Within PBEsol, ordered Ga0.375Al0.625Sb0.875As0.125 [No. 160] is found to have a calculated minimum direct band gap of 0.145 eV.
SrCaPtCuAl4 [P1] was studied in BEEF-vdW, where its N(E) within ~0.4 eV of E_F equals 0.424 states/eV per atom.
GeSiCSn [No. 24] was studied in HSEsol, where its calculated energy gap equals 0.93 eV.
ZnMgPbSe3 [No. 156] was studied in GLLB-SC, where its directional harmonic mean hole mass ⟨1/m_h*⟩⁻¹ equals 0.730 m_0.
CH7N7O4 [Pc] (+3.6% biaxial strain in the (001) plane, other dimensions held) was studied in r2SCAN+D3(BJ) (remark: doubtful), where its electron effective mass equals 7.33 m_0.
Hg2ZnCd3O6 [No. 15] was studied in r²SCAN, where its mass per unit volume equals 8.556 g/cm^3, its mean nearest-neighbour distance equals 2.046 Å, its length of lattice vector a equals 5.876 Å, its lattice constant b equals 10.38 Å, its lattice parameter c equals 11.47 Å and its conventional unit-cell parameter β equals 93.93 degrees.
CoInSb [No. 216] was studied in WC, where its N(E) within ~0.2 eV of E_F equals 0.651 states/eV per atom and its mean Fermi speed equals 4.887 10⁵ m/s.
Within HSE06, lanthanum zirconate [No. 227] (remark: doubtful) is found to have a directional harmonic mean hole mass ⟨1/m_h*⟩⁻¹ of 0.797 m_0.
Within r2SCAN+D4, silicon disulfide [No. 205] is found to have a ΔE relative to P6322 of 214.5 meV/atom.
When BiAgSe2 (R-3m) is measured, the volume is 24.77 Å³/atom (diffraction). Within r²SCAN, BiAgSe2 [P-421m] is found to have a mean atomic volume of 27.0 Å^3/atom.
Within r²SCAN, BiSnPdSb [No. 6] (remark: doubtful: it includes the strain energy of another functional's geometry) is found to have a formation energy from the elements of 0.01 eV atom⁻¹.
Within r²SCAN, rosiaite-type nickel antimonate [No. 162] (under 4.5 GPa pressure) is found to have a mean atomic volume of 11.0 Å^3/atom.
Within PBEsol, CeNi2P2 [I4/mmm] (-0.8% biaxial strain in the (100) plane) is found to have a ΔE vs. the undeformed cell of 1.704 meV/atom and an average in-plane stress (tensile positive) of -2.489 GPa.
Within MACE-MPA-0 (machine-learned potential), Ag2HgGeO4 [Aem2] is found to have a highest Γ-point phonon frequency of the simulation cell of 655.6 cm⁻¹ and a relative energy E_rel (reference: Fmm2 ordering) of 5.883 meV/atom.
Within WC, cadmium silicon arsenide [No. 40] is found to have a mean atomic volume of 24.1 Å^3/atom.
Within r²SCAN, Hf2LiCl6 [No. 162] is found to have a mean atomic volume of 21.6 Å^3/atom.
ordered Hf0.5Zr0.5Fe2 [No. 216] was studied in HSE06, where its formation energy from the elements equals -0.16 eV atom⁻¹.
Within HSE06+D3, C12H4N2O2 [No. 2] is found to have a mean atomic volume of 11.4 Å^3/atom.
Experimentally, unstrained SnIr (P63/mmc) has a volume of 19.05 Å³/atom (diffraction). NiAs-type SnIr (biaxial ε_∥ = -1.5%, (11-20) plane) was studied in r²SCAN, where its mean atomic volume equals 19.2 Å^3/atom.
NpAsSe [No. 129] was studied in OFR2, where its magnetic moment per atom equals 1.22 Bohr magnetons per atom.
CrTiF5 [Immm] was studied in r²SCAN, where its formation energy from the elements equals -3.19 eV atom⁻¹.
Within MACE-MPA-0 (machine-learned potential), Pb2SnSTe2 [No. 12] is found to have a mean atomic volume of 31.9 Å^3/atom.
Within r2SCAN+D3(BJ), CaPt2ZnGa [P4/nmm] is found to have a mean atomic volume of 18.1 Å^3/atom.
InHBr2 [No. 140] was studied in HSE06, where its mean atomic volume equals 28.7 Å^3/atom.